Calculated properties

HSE06 hybrid DFT gives CaZrGeO5 (P-1) a magnetic moment of 0.0 μB/atom.
an optimally tuned hybrid (PBE-based) predicts that chalcopyrite CuBSe2 (I-42d) has a tuned share of exact exchange at short range of 26.1 % and a spread of the Wannier function that it's tuned on of 3.94 Å².
diffusion Monte Carlo on cohesion (with LDA's fixed nodes, against r2SCAN) gives cotunnite-type CaH2 (Pnma) a correction by diffusion Monte Carlo to the cohesive energy of -0.09 eV per atom.
HSE06, with r2SCAN's spin-orbit correction predicts that GaAsSe (Pnma) has a calculated band gap in the cell of 1.80 eV.
HSE06 hybrid DFT predicts that BaAgSF (P4/nmm) has a calculated least direct gap of 2.52 eV.
PBEsol+DMFT at 600 K with a fixed double counting gives FeNi5P (P4/mmm) a magnetic ions' share of the states at the poorer edge of the gap by DMFT, taken as 0 if there is no gap or a wide band sets it of 0.00 %.
HSE06 hybrid DFT predicts that YAG (Y3Al5O12) has a calculated band gap of 6.3 eV. Measurements on it find a band gap of 8.0 eV.
r2SCAN meta-GGA gives Mg8V5O16 (P1) a largest atomic moment of 1.46 μB, a magnetisation of 0.04 T and a lead of parallel spins over the best other order of -16 meV per magnetic atom.
r2SCAN+DMFT at 600 K predicts that LiNi3AlO5 (C2/m) has a share of one kind of magnetic ion in the states at the poorer edge of the gap by DMFT of 51 %.
r2SCAN meta-GGA predicts that La5Ti2O12 (C2/m) has a volume of 15 Å³/atom.
r2SCAN meta-GGA gives cubic Sc2O3 (Ia-3) a formation energy of -3.9 eV/atom. Measurements on it find a formation enthalpy of -455.4 kcal/mol (298 K).
DD-r2SCANH with spin-orbit coupling gives RbNaPbO3 (P21/m) a calculated band gap of 3.5 eV.